IrPd2NiSi2 [P3m1, #156]
functional: PBEsol
volume: 13.8 A^3/atom

bcc Pt
functional: MEAM (force field)
volume: 14.7 A^3/atom
experimental value: Pt (Fm-3m): volume 15.08 Å³/atom (diffraction)

B1 RbH, -2% (001) biaxial strain
functional: LDA
volume: 23.7 A^3/atom
experimental value: unstrained RbH (Fm-3m): volume 27.35 Å³/atom (298 K, diffraction)

AlTaO4 [Cmmm, #65], at 15 GPa
functional: PBEsol
volume: 9.8 A^3/atom
experimental value: AlTaO4 (C2/m) at ambient pressure: volume 11.73 Å³/atom (diffraction)

ordered MgS0.5Se0.5 [P3m1, #156]
functional: PET-MAD-S 1.6 (machine-learned potential)
volume: 24.5 A^3/atom

Co7Ni [Pmm2], +0.75% biaxial strain in the (001) plane
functional: r2SCAN
volume: 10.7 A^3/atom

ordered Sn0.5Ge0.5 [R-3m, #166]
functional: r2SCAN
volume: 29.1 A^3/atom

ordered Zn0.5Cd0.5Te [P-4m2, #115], at 4.5 GPa
functional: bond-order (force field)
volume: 28.1 A^3/atom

beta-GeTe
functional: SCAN
volume: 26.0 A^3/atom
experimental value: volume 27.16 Å³/atom (diffraction)

MgPdF4 [Cmmm, #65]
functional: PBE
volume: 12.9 A^3/atom

ordered Ga0.75Al0.25Sb [Pm, #6]
functional: PBEsol
volume: 28.7 A^3/atom

NaLiGe2Ta2O10 [C2]
functional: LDA
volume: 12.0 A^3/atom

Hf2ZrSnSe8 [P2/m, #10]
functional: vdW-DF-C09
volume: 25.0 A^3/atom

Co3Ni2Ag [P-3m1, #164]
functional: PBE
volume: 12.1 A^3/atom

2H-CuAlO2, -1.2% (0001) biaxial strain
functional: rigid-ion Morse (force field)
volume: 9.6 A^3/atom
experimental value: unstrained CuAlO2 (P63/mmc): volume 9.99 Å³/atom (diffraction)

ordered In0.5Ga0.5P0.5Sb0.5 [P3m1, #156], at 6 GPa
functional: PET-OMAD-S+D3(BJ) (machine-learned potential)
volume: 24.0 A^3/atom

cubic GaSb
functional: PBE
volume: 30.0 A^3/atom

BaFe2ZrO6 [P4/mmm, #123]
functional: PET-OMat-S (machine-learned potential)
volume: 12.1 A^3/atom

ordered InCl0.5I0.5 [Amm2, #38]
functional: LDA
volume: 29.9 A^3/atom

Sn2CSe6 [C222, #21]
functional: PBEsol
volume: 33.0 A^3/atom

Pt2Si [P63/mmc], at 8 GPa
functional: PBEsol
volume: 14.0 A^3/atom
experimental value: Pt2Si (I4/mmm) at ambient pressure: volume 15.49 Å³/atom (diffraction)

Cs2TlBiBr6 [P4/mmm, #123], P4/mmm-ordered, unlike-pair fraction 33%
functional: PBE+D3(BJ)
volume: 42.1 A^3/atom

NiW2 [Fm-3m]
functional: PBEsol
volume: 15.5 A^3/atom

ordered InGa0.5Al0.5S3 [P-6m2, #187]
functional: PBE
volume: 21.5 A^3/atom

AgSb2 [P21/c]
functional: PBEsol
volume: 28.7 A^3/atom

In8WSSe6 [P3m1, #156], at 1 GPa
functional: rVV10
volume: 28.5 A^3/atom

YHg [Pm-3m]
functional: LAK
volume: 26.8 A^3/atom
experimental value: volume 24.92 Å³/atom (diffraction)

TiMoAlC [P-3m1, #164], at 6 GPa
functional: r2SCAN
volume: 13.0 A^3/atom

CuZn [R-3m, #166], +1.5% (0001) biaxial strain
functional: PBEsol
volume: 12.6 A^3/atom
experimental value: unstrained CuZn (Pm-3m): volume 12.77 Å³/atom (diffraction)

Sc2ZrGeO7 [Cmc21]
functional: SevenNet-l3i5+D3(BJ) (machine-learned potential)
volume: 11.9 A^3/atom

ZrTi2Nb2N5 [R3m, #160]
functional: PET-OMAD-S (machine-learned potential)
volume: 10.3 A^3/atom

MnFe2Ga [I4/mmm]
functional: SevenNet-l3i5 (machine-learned potential)
volume: 11.7 A^3/atom